Calculated properties

1. Ga7P2As3Sb2 (#160): PET-OMAD-S+D3(BJ) (machine-learned potential) volume per atom 22.7 Å³/atom
2. loellingite FeAs2, at a pressure of 4 GPa: PET-OMAD-S (machine-learned potential) volume per atom 14.4 Å³/atom; vs experimental value: FeAs2 (Pnnm) at ambient pressure: volume 15.24 Å³/atom (diffraction)
3. TiTa2Nb3 (P4/mmm): r2SCAN+SOC volume per atom 17.8 Å³/atom
4. Pb5S4Te (#166): r2SCAN+rVV10 volume per atom 27.7 Å³/atom
5. AtCl3 (#36): rVV10 volume per atom 30.8 Å³/atom
6. Zn2Hg2SeTe3 (#156), -0.8% isotropic strain within the (10-10) plane: PBEsol volume per atom 29.5 Å³/atom
7. RbScO2 (#194): r2SCAN volume per atom 14.6 Å³/atom; vs experimental value: volume 14.63 Å³/atom (diffraction)
8. Cs2MgI2Cl2 (I4/mmm), -1.5% uniaxial strain along [100]: PET-MAD-S 1.6 (machine-learned potential) volume per atom 37.0 Å³/atom
9. TiAu3 (#221): PBEsol volume per atom 17.0 Å³/atom
10. ZrIrLiAl (#216): PBEsol volume per atom 15.4 Å³/atom
11. Pb5Se3Te2 (Immm): r2SCAN volume per atom 31.6 Å³/atom
12. low-cristobalite AlPO4 (C2221): r2SCAN+D3(BJ)-ATM volume per atom 14.0 Å³/atom; vs experimental value: AlPO4 (P3121): volume 12.89 Å³/atom (diffraction)
13. hexagonal diamond Si, +1% isotropic strain within the (11-20) plane: PET-OMAD-S (machine-learned potential) volume per atom 20.3 Å³/atom; vs experimental value: unstrained Si (Fd-3m): volume 20.02 Å³/atom (diffraction)
14. MnS (#119): HSE06 volume per atom 22.2 Å³/atom; vs experimental value: MnS (F-43m): volume 21.95 Å³/atom (diffraction)
15. KNaBa2Br6 (#146): PBEsol volume per atom 38.3 Å³/atom
16. In3Al2Sb2As3 (R3m): N12 volume per atom 28.2 Å³/atom